At the DFT (PBEsol) level, PtNiTe2 (space group R3m) shows a volume of 20.7 Å³ per atom.
According to DFT (PBEsol), Sc2GaAlS6 (space group Cm) has a volume of 19.7 Å³ per atom.
According to PBE+D3(BJ), InGa3Se3S (space group P3m1) (-1.2% biaxial strain in the (0001) plane) has a volume of 24.5 Å³ per atom.
According to MACE-MPA-0 (machine-learned potential), CoCuAl (space group F-43m) (+1% biaxial strain in the (111) plane) has a volume of 14.3 Å³ per atom.
At the MACE-MPA-0 (machine-learned potential) level, Ba2FeMoSe6 (space group I4/m) (at 4.5 GPa) shows a volume of 24.0 Å³ per atom.
At the PBE+D3(BJ) level, In3GaTe4 (space group P3m1) ((0001) plane strained biaxially by -3%) shows a volume of 32.1 Å³ per atom.
At the PBE+D3(BJ) level, WMoSe6 (space group Pmma) (at 1 GPa) shows a volume of 31.0 Å³ per atom.
At the MACE-MPA-0 (machine-learned potential) level, Ti2TaWN4 (space group P3m1) shows a volume of 10.0 Å³ per atom.
At the DFT (r2SCAN) level, TaZn3 (space group Pm-3m) shows a volume of 14.7 Å³ per atom.
At the DFT (PBE) level, MgZnO2 (space group P3m1) (-1% [0001] uniaxial strain) shows a volume of 12.3 Å³ per atom.
At the PET-OMAD-S+D3(BJ) (machine-learned potential) level, Y2InGaO6 (space group P-6m2) shows a volume of 13.0 Å³ per atom.
According to DFT (r2SCAN), TaNbCo6 (space group P4/mmm) has a volume of 11.7 Å³ per atom.
According to GFN1-xTB (tight binding), GaB5N4As2 (space group Amm2) has a volume of 12.4 Å³ per atom.
According to DFT (PBE), CsCl-type TiZn (initial structure: CsCl type) has a volume of 15.6 Å³ per atom.
According to PBE+D4, ε-InSe (space group P-6m2) (-1.5% biaxial strain in the (0001) plane) has a volume of 28.7 Å³ per atom.
At the PET-OMAD-S (machine-learned potential) level, Si (space group I-43m) (P = 0.5 GPa) shows a volume of 21.9 Å³ per atom. Experimentally, Si (Fd-3m) at ambient pressure has a volume of 20.02 Å³/atom (300 K, diffraction).
According to DFT (PBEsol), TiMoN2 (space group P-3m1) ((0001) plane strained biaxially by +0.5%) has a volume of 9.7 Å³ per atom.
According to rigid-ion Morse (force field), BaTiSi3O9 (space group P-6c2) (-0.5% biaxial strain in the (10-10) plane) has a volume of 13.7 Å³ per atom. Experiment gives unstrained BaTiSi3O9 (P-6c2) a volume of 13.31 Å³/atom (diffraction).
At the DFT (PBE) level, TaNbC2 (space group Imm2) shows a volume of 11.5 Å³ per atom.
According to SevenNet-0 (machine-learned potential), Cd2ZnS2Se (space group P3m1) has a volume of 25.3 Å³ per atom.
At the PET-OMat-S (machine-learned potential) level, Pb5Ge2Si5 (space group P3m1) shows a volume of 27.8 Å³ per atom.
At the GFN1-xTB (tight binding) level, GeBi2Te4 (space group R-3m) shows a volume of 28.1 Å³ per atom. Experimentally, it has a volume of 29.61 Å³/atom (diffraction).
According to MACE-MPA-0 (machine-learned potential), BiBa2NbO6 (space group P4/mmm) has a volume of 16.4 Å³ per atom.
According to DFT (PBE), CoCu2 (space group P-3m1) has a volume of 11.6 Å³ per atom.
According to GFN1-xTB (tight binding), In5AlN6 (space group Cm) (+1.5% uniaxial strain along [100]) has a volume of 16.6 Å³ per atom.
According to DFT (PBE), CdHgZn2Te4 (space group Cm) has a volume of 32.9 Å³ per atom.
According to MACE-MPA-0 (machine-learned potential), HfZr2TiO8 (space group Pm) (-1% biaxial strain in the (010) plane) has a volume of 11.6 Å³ per atom.
According to GFN1-xTB (tight binding), InAl4P3As2 (space group R3m) has a volume of 22.4 Å³ per atom.
According to DFT-LDA, Ag6AlPb (space group Pmm2) has a volume of 17.2 Å³ per atom.
At the DFT (PBE) level, HgZnSe2 (space group P63mc) shows a volume of 27.1 Å³ per atom.
According to PET-OMat-S (machine-learned potential), Bi3Sb2Te5 (space group R-3m) (P = 6 GPa) has a volume of 28.6 Å³ per atom.
At the MACE-MPA-0+D3(BJ) (machine-learned potential) level, HgZnS2 (space group P63mc) (+0.8% uniaxial strain along [11-20]) shows a volume of 22.6 Å³ per atom.